Computed values

formula & space group & case & theory & remark & result & measured \\
\hline
FeMoCo3Pt3 & P-4m2 & 1 + 1 superlattice & PBE & - & ΔE$_{f}$ -0.12 eV/atom & - \\
monoclinic ordered W$_{0.5}$Mo$_{0.5}$PSb$_{0.5}$As$_{0.5}$ & #6 & superlattice with 2/2 periodicity & PBEsol & - & ΔE$_{f}$ -0.21 eV/atom & - \\
orthorhombic ordered Ba$_{0.5}$Sr$_{0.5}$TiO$_{3}$ & #51 & superlattice with 2/2 periodicity & PET-MAD-S 1.6+D3(BJ) (machine-learned potential) & - & atomic volume 12.2 Å^3/atom & - \\
gallium monoselenide & - & 2D slab, 2L, parallel, top-layer Se over bottom-layer Ga & HSE06 & - & calculated energy gap 2.47 eV & - \\
I1 N1 Nb1 & - & 2D slab, parallel bilayer, I-on-I stacking & PBE+D3(BJ) & - & electronic DOS in a window of about ±0.2 eV centered on the Fermi energy 0.570 states/eV per atom; adhesion energy between the two layers 0.386 J/m^2 & - \\
cubic ordered Si$_{0.5}$Ge$_{0.5}$O$_{2}$ & #216 & - & LDA & - & atomic volume 18.9 Å^3/atom & - \\
trigonal Ge1 Mo1 Si1 Ti1 & #156 & superlattice with 3/3 periodicity & r²SCAN & - & ΔE$_{f}$ -0.27 eV/atom & - \\
tetragonal ordered Sn$_{0.75}$Ge$_{0.25}$ & #115 & - & PBE & doubtful: it includes the strain energy of another functional's geometry & ΔE$_{f}$ 0.05 eV/atom & - \\
Al2AsBi & P-4m2 & - & revPBE & doubtful: the gap is so narrow that the bands may be inverted & harmonic average of the effective mass of holes over crystal directions 0.080 mₑ & - \\
vanadium(IV) telluride & - & 2D slab & PBE+D3(BJ) & - & magnetic moment per atom 0.25 μB per atom & - \\
wurtzite indium monoarsenide & #186 & - & PBE+D3(BJ) & - & atomic volume 28.4 Å^3/atom & InAs (F-43m): volume 27.79 Å³/atom (diffraction) \\
trigonal ordered Sn$_{0.5}$Si$_{0.25}$Ge$_{0.25}$C & #156 & superlattice with 1/1 periodicity & HSE06@PBE & - & calculated energy gap 2.04 eV & - \\
platinum disulphide & - & 2D slab, 2L, parallel, top-layer S over bottom-layer Pt & HSE06@PBE & - & calculated minimum direct band gap 2.257 eV & - \\
ordered In$_{0.5}$Ga$_{0.5}$Se & - & 2D slab, double layer, 180° relative rotation, Se facing a hollow of the other layer & PBEsol+D3(BJ) & doubtful & CBM depth below vacuum 4.28 eV & - \\
Pd2GeSi & Pmn21 & - & PET-OMAD-S (machine-learned potential) & - & ΔE$_{f}$ -0.57 eV/atom & - \\
tetragonal plumbous bromide & #136 & - & PBEsol & - & harmonic average of the effective mass of holes over crystal directions 0.959 mₑ & - \\
TiWAl4 & F-43m & - & PBE & - & ΔE$_{f}$ -0.09 eV/atom & - \\
orthorhombic ordered Cd$_{0.5}$Mg$_{0.5}$Se$_{0.25}$Te$_{0.75}$ & #25 & - & PBE & - & electron band mass 0.12 mₑ & - \\
orthorhombic ordered Ti$_{3}$Al$_{0.5}$In$_{0.5}$C & #51 & superlattice with 2/2 periodicity & PBEsol & - & electronic DOS in a window of about ±0.4 eV centered on the Fermi energy 0.667 states/eV per atom & - \\
trigonal ordered Hf$_{0.5}$Zr$_{0.5}$SnS$_{2}$Se$_{2}$ & #156 & superlattice with 1/1 periodicity & rev-vdW-DF2 & - & electron band mass 0.53 mₑ & - \\
monoclinic ordered CoCuAl$_{0.5}$Ga$_{0.5}$As & #6 & superlattice with 1/1 periodicity & SevenNet-l3i5 (machine-learned potential) & doubtful: it relaxed to a cell whose proportions differ from the given one's by over 8% & polycrystalline shear modulus in the Voigt-Reuss-Hill approximation 29.34 GPa; Young's modulus E in the Hill approximation 81.22 GPa; highest Gamma-point phonon wavenumber of the calculated cell 317.1 cm-1 & - \\
TaWN2 & P-6m2 & - & r²SCAN & - & ρ 15.49 g/cm3; average nearest-neighbor distance ⟨d$_{NN}$⟩ 2.206 Å; unit-cell edge length a 2.902 Å; c 5.772 Å; mean separation ⟨d⟩ between tungsten and its 6 closest neighbors 2.200 Å & - \\
ordered In$_{0.5}$Ga$_{0.5}$Te & - & 2D slab, bilayer, parallel stacking, Te above a hollow site & HSE06@PBE & doubtful & ionization potential 5.06 eV & - \\
orthorhombic ordered In$_{0.5}$Al$_{0.5}$As & #26 & - & MACE-MPA-0 (machine-learned potential) & - & atomic volume 26.4 Å^3/atom & - \\